Computed values

| Crystal | Symmetry | System | Functional | Remark | Cell volume per atom [A^3/atom] | measured |
|---|---|---|---|---|---|---|
| ordered AlSe0.5S0.5 | No. 67 | superlattice, 2/2 stacking | DFT-PBEsol | - | 18.5 | - |
| MgLaNdCoCd | No. 47 | superlattice, 1/1 stacking | DFT-PBEsol | - | 25.7 | - |
| IrRhGe2 | No. 14 | superlattice, 2/2 stacking | PET-MAD-S 1.6 (machine-learned potential) | - | 15.5 | - |
| Hf3Zr3FeSe2 | P-62m | 1 + 1 superlattice | DFT-HSE06 | - | 18.9 | - |
| Zn4S2TeSe | No. 82 | superlattice, 1/1 stacking | DFT-PBEsol | - | 21.9 | - |
| HfNi4Ag | No. 216 | - | DFT-HSE06 | - | 12.9 | - |
| Hf2CSe | No. 160 | - | HSE03 | - | 15.8 | - |
| Am2O2BrCl | No. 99 | superlattice, 1/1 stacking | DFT-PBEsol | - | 18.2 | - |
| Zr2Ti2Ag | No. 67 | superlattice, 2/2 stacking | HSEsol | - | 19.1 | - |
| ordered Zr0.5Ti0.5S | No. 59 | superlattice, 2/2 stacking | DFT-r2SCAN | - | 16.3 | - |
| YCoFeSiGe | No. 115 | superlattice, 1/1 stacking | DFT-r2SCAN | - | 15.1 | - |
| PtSn4-type IrSn4 | - | - | PET-OMat-S (machine-learned potential) | - | 23.7 | IrSn4 (I41/acd): volume 22.66 Å³/atom (diffraction) |
| ZnAs2 (zinc diarsenide) | No. 98 | - | optB88-vdW | - | 22.7 | ZnAs2 (P21/c): volume 23.29 Å³/atom (diffraction) |
| Zn2Hg4TeSSe4 | Cm | 2 + 2 superlattice | Stillinger-Weber (force field) | - | 26.6 | - |
| CoCu3 | No. 139 | - | DFT-PBEsol | - | 11.1 | - |
| CoInSn | No. 125 | superlattice, 2/2 stacking | DFT-r2SCAN | - | 18.5 | - |
| MoTeSeF | No. 10 | superlattice, 1/1 stacking | DFT-r2SCAN | doubtful: the cells may differ in a second way, such as a distortion that only some of them made, so their differences needn't come from the stated change | 18.4 | - |
| Ni5CuSb2 | No. 166 | - | DFT-PBEsol | - | 12.7 | - |
| TaNbCo6 | P4/mmm | 1 + 1 superlattice | PET-OMat-S (machine-learned potential) | - | 12.1 | - |
| Zr2V3W | No. 166 | - | r2SCAN+rVV10 | - | 16.8 | - |
| wurtzite gallium phosphide | - | - | OFR2 | - | 20.0 | GaP (F-43m): volume 20.24 Å³/atom (diffraction) |
| Au3InBiSb | No. 65 | superlattice, 1/1 stacking | DFT-r2SCAN | - | 23.9 | - |
| Pt2Pd2Fe3Co3 | No. 31 | superlattice, 2/2 stacking | DFT-PBEsol | - | 12.7 | - |
| KAu2P | No. 122 | - | PET-OMat-S (machine-learned potential) | - | 32.2 | - |
| TiTcNiAl | F-43m | - | DFT-r2SCAN | - | 13.4 | - |
| Zr2Mn2Co2SnPb | No. 115 | superlattice, 1/1 stacking | DFT-PBEsol | not the ground state; doubtful: the cells may be in different spin or electronic states, so their differences needn't come from the stated change | 15.8 | - |
| Ba2SnPbO6 | No. 123 | superlattice, 1/1 stacking | SevenNet-l3i5 (machine-learned potential) | - | 15.6 | - |
| NaLaNiCuAs2 | No. 156 | superlattice, 1/1 stacking | DFT-HSE06 | - | 20.5 | - |
| MoCo3Pt4 | I4/mmm | - | DFT-PBEsol | - | 13.4 | - |
| CrV2C | No. 63 | - | DFT-PBEsol | - | 10.1 | - |
| HgGeBi2 | I-42d | - | SevenNet-l3i5 (machine-learned potential) | - | 37.0 | - |
| FePdNi4 | No. 164 | superlattice, 1/1 stacking | EAM (force field) | - | 11.8 | - |